Calculated properties

compound; space group; case; functional; remark; result; experiment
(010)-oriented BaS2Sn surface; P21/c; 12.5 Å film; DFT (r2SCAN); -; surface energy σ 0.25 J/m^2; -
CoO3Ti; R-3; -; DFT (PBEsol); -; highest spin moment of any atom 2.534 μ_B; ordered moment = 3.08 μB (for Co, at 1.5 K, by neutron diffraction, on a powder)
MgO3Zn2; -; film, in (010) orientation,, about 15 Å thick ({110} on the underlying cubic axes), with Cd for the outermost Zn; hybrid DFT (HSE06); -; calculated Eg 2.27 eV; -
Li2O; Fm-3m; Na substituting for Li, 1 in 16; r2SCAN+D3(BJ); doubtful: it includes the strain energy of another functional's geometry; substitutional energy 1.73 eV; -
Ga3AlN4; Cmmm; -; DFT (PBE); -; "cell length a 5.975 Å; unit-cell parameter b 8.452 Å; unit cell dimension c 2.987 Å"; -
BiSSe2Y; R3m; isolated sheet, 1 layer; PBE+D3(BJ); doubtful; CBM depth below vacuum 4.22 eV; -
Ga2Al2N3As; Pm; C substituting for N (site 2 of 3), 16.7% C; rSCAN; -; density of states within about 0.4 eV of the Fermi energy 0.033 states/eV per atom; -
rutile HfO2; P42/mnm; (001) surface, 6.4 Å film; HSE06@PBE; -; valence band maximum below the vacuum level 7.70 eV; -
AlAs; -; (110) film, about 8 Å thick, with P for the outermost As; BLYP; -; CBM depth below vacuum 3.95 eV; -
(001)-oriented β-O2Sb surface; -; 6.5 Å film; PBE+D3(BJ); doubtful: it includes the strain energy of another functional's geometry; surface energy σ 1.41 J/m^2; -
AsHSr2; P4/mmm; neutral vacant As site (VAs), 32-atom cell, from the pure elements; DFT (PBEsol); -; E_f 3.34 eV; -
Ga2SeS; P-6m2; Br substituting for S, 12.5% Br; PBE0; doubtful: a missing or small moment may come from starting with too little spin, or none; "calculated widest gap in the density of states around EF 0.852 eV; calculated ε(lowest unoccupied) − ε(highest occupied) 0.000 eV; total magnetic moment per cell 0.000 μ_B; highest spin moment of any atom 0.000 μ_B"; -